CaSrHfTiO$_{6}$ (Pmm2) / SevenNet-l3i5 (machine-learned potential) / average volume per atom: 13.3 Å^3/atom
WTaNbMo3 (Cmm2) / GGA-PBEsol / average volume per atom: 16.1 Å^3/atom
W$_{2}$MoSi$_{6}$ (C2/m) / GGA-PBE / average volume per atom: 13.6 Å^3/atom
TlAlPAs (Pmm2) / GGA-PBE / average volume per atom: 26.1 Å^3/atom
HfZr$_{2}$TiO$_{8}$ (C2/m) / LAK / average volume per atom: 12.4 Å^3/atom
Hf$_{4}$TiN$_{5}$ (I4/mmm) / GGA-PBEsol / average volume per atom: 11.0 Å^3/atom
Mg3Sb2 (Pn-3m) / GGA-PBEsol / average volume per atom: 28.9 Å^3/atom [measured: Mg3Sb2 (P-3m1): volume 26.18 Å³/atom (diffraction)]
K$_{2}$HgAs (P6$_{3}$/mmc), +1% biaxial strain parallel to (10$\bar{1}$0) / GGA-PBEsol / average volume per atom: 30.8 Å^3/atom
WGeSiO$_{6}$ (P2), +1% biaxial strain parallel to (001) / GGA-PBE / average volume per atom: 16.7 Å^3/atom
GdAl3B3 (P63/mmc) / PBE+U / average volume per atom: 15.0 Å^3/atom
CdSnSTe (Amm2) / LDA / average volume per atom: 24.8 Å^3/atom
Nb$_{4}$AsP$_{3}$ (Pmm2), -1% biaxial strain parallel to (001) / GGA-PBEsol / average volume per atom: 15.8 Å^3/atom
trigonal Te (P3$_{1}$21), -1% biaxial strain parallel to (0001) / PBE+D4 / average volume per atom: 32.3 Å^3/atom [measured: unstrained Te (P3121): volume 34.00 Å³/atom (diffraction)]
rock-salt YBi (Fm-3m) / LDA / average volume per atom: 29.2 Å^3/atom
MgSiSb2 (Pna21) / GGA-PBEsol / average volume per atom: 30.1 Å^3/atom
Ge$_{3}$Si$_{3}$N$_{8}$ (Pm), +0.75% biaxial strain parallel to (001) / GGA-PBEsol / average volume per atom: 11.5 Å^3/atom